r2SCAN gives NaScS₂ (R3̄m) a density of 2.73 g/cm³ and a cohesive energy of 4.77 eV/atom.
r2SCAN gives the (100) surface of Na3BiO3 (I-43m) an ionization energy of 4.46 eV.
r2SCAN+rVV10 gives Hg₂InGa (I4̄2d) a density of 10.35 g/cm³, an energy above competing phases of 82 meV/atom, a cohesive energy of 1.72 eV/atom and a states at Fermi level of 0.37 per eV per atom.
r2SCAN gives a (112̄0)-oriented Mg₃Pt₅B surface (P6₃/mcm) (remark: perhaps lowered by a distortion) a surface energy of 1.22 J/m².
a learned potential, on slabs that it relaxed and DFT didn't gives AuRh2Te4 (P-1) a mean surface energy of the equilibrium shape, from slabs that a learned potential relaxed and DFT didn't of 0.83 J/m², a share of the equilibrium shape on its main form of face, from slabs that a learned potential relaxed and DFT didn't of 21 %, a flatness of the equilibrium shape, from slabs that a learned potential relaxed and DFT didn't of 1.11, an elongation of the equilibrium shape, from slabs that a learned potential relaxed and DFT didn't of 1.05 and a sphericity of the equilibrium shape, from slabs that a learned potential relaxed and DFT didn't of 0.94.
r2SCAN gives KZr₂NiIr₃PdAl₂SbAs (P3m1) a magnetic moment of 0.00 μB per atom.
r2SCAN+rVV10 gives AgCuZnGeO4 (I-4) a density of 6.19 g/cm³, a cohesive energy of 4.21 eV/atom and a states at Fermi level of 0.088 per eV per atom.
r2SCAN predicts that Be₄ZrN₄ (Cmcm) has a shear modulus of 120 GPa and a Young's modulus of 300 GPa.
EOM-CCSD gives K₂CaF₄ (I4/mmm) a mean energy of the F centre's absorption band by EOM-CCSD of 3.09 eV, a photon energy of the lowest part of the F centre's band by EOM-CCSD of 2.88 eV and a splitting of the F centre's band by EOM-CCSD of 0.64 eV.
r2SCAN predicts that K2V2O5 (Pbam) has a density of 3.14 g/cm³, an energy above competing phases of 120 meV/atom, a cohesive energy of 5.21 eV/atom and a states at Fermi level of 0.30 per eV per atom.
r2SCAN predicts that CuPt-ordered Ga₂AsP has a density of 4.74 g/cm³, an energy above competing phases of 10 meV/atom and a cohesive energy of 3.46 eV/atom.
r2SCAN gives CoCuAl₂ (Cmme) a magnetic moment of 0.00 μB per atom.
r2SCAN predicts that RaPb₂TeSe₂ (P3̄m1) has an electronic permittivity by r2SCAN of 10.43.
r2SCAN+rVV10 predicts that FeW₇Se₁₅S (Cm) has a calculated band gap of 0.00 eV.
HSE06 predicts that In₄Se₅ (Cmcm) has a calculated least direct gap of 1.86 eV.
r2SCAN gives a (111)-oriented PbHf₃O₈ surface (P2) a surface energy of 1.30 J/m².
revTPSS gives tetragonal tungsten monoboride a volume of 10.2 Å³ per atom. In experiments on it, the volume is 10.27 Å³/atom (diffraction).
r2SCAN predicts that SrPtAl4 (Pmma) has a density of 5.40 g/cm³, an energy above competing phases of 84 meV/atom, a cohesive energy of 4.26 eV/atom and a states at Fermi level of 0.25 per eV per atom.
r2SCAN+rVV10 gives Pb₃VO₄(PO₄) (R3) (spin-paired calculation) a formation energy of -2.10 eV per atom.
r2SCAN gives L12 TiIr3 (Pm-3m) a bulk modulus of 320 GPa.
RPBE gives a (010)-oriented Ni₁₁OsP₄ surface (P1) an adsorption energy of N by RPBE of 0.27 eV, an adsorption energy of O by RPBE of 0.52 eV and an adsorption energy of N less that of O by RPBE of -0.25 eV.
r2SCAN predicts that Fe₃B₂ (P4/mbm) has a formation energy of -0.26 eV per atom.
an optimally tuned hybrid (PBE-based) gives SrBi₂O₆ (P3̄1m) a tuned share of exact exchange at short range of 19.9 % and a spread of the Wannier function that it's tuned on of 0.96 Å².
r2SCANh predicts that Sr₁₆PdSn₇O₃₂ (P2/m) has a volume of 14.6 Å³ per atom.
r2SCAN predicts that the (10-13) surface of θ-Ni2Si (P63/mmc) (no spin) has a work function of 4.79 eV. Measurements on Ni2Si (Pnma) find a work function of 4.94 eV.
r2SCAN gives Mg₂ZnF₆ (P4₂/mnm) a volume of 11.1 Å³ per atom.
RPBE gives Mg₂Ti₃Pt₂₃ (P2/m) an adsorption energy of H by RPBE of -0.45 eV, an adsorption energy of OH by RPBE of -0.49 eV and an adsorption energy of H less that of OH by RPBE of 0.04 eV.
r2SCAN+rVV10 gives 1T''-niobium(IV) telluride a density of 7.21 g/cm³, an energy above competing phases of -52 meV/atom, a cohesive energy of 4.44 eV/atom and a states at Fermi level of 0.38 per eV per atom. Measurements on it find a density of 7.6 g/cm³.
r2SCAN gives B2 ScCu (Pm3̄m) (spin-paired calculation) a formation energy of -0.27 eV per atom.
r2SCAN gives BaLaPd₂ (P2₁/m) a shear modulus of 15 GPa and a Young's modulus of 42 GPa.
r2SCAN+U gives Ni4TiO6 (Fddd) a formation energy of -1.73 eV per atom.
r2SCAN predicts that WO3 (P21/c) has a bulk modulus of 47 GPa.